{"formula": "3R-molybdenum ditelluride", "measured": "MoTe2 (2H hexagonal, P63/mmc): band gap 0.83 eV", "xc": "LDA (VWN)", "computed widest gap in the density of states around E_F [eV]": 0.737, "computed gap between the highest occupied and lowest unoccupied levels [eV]": 0.737}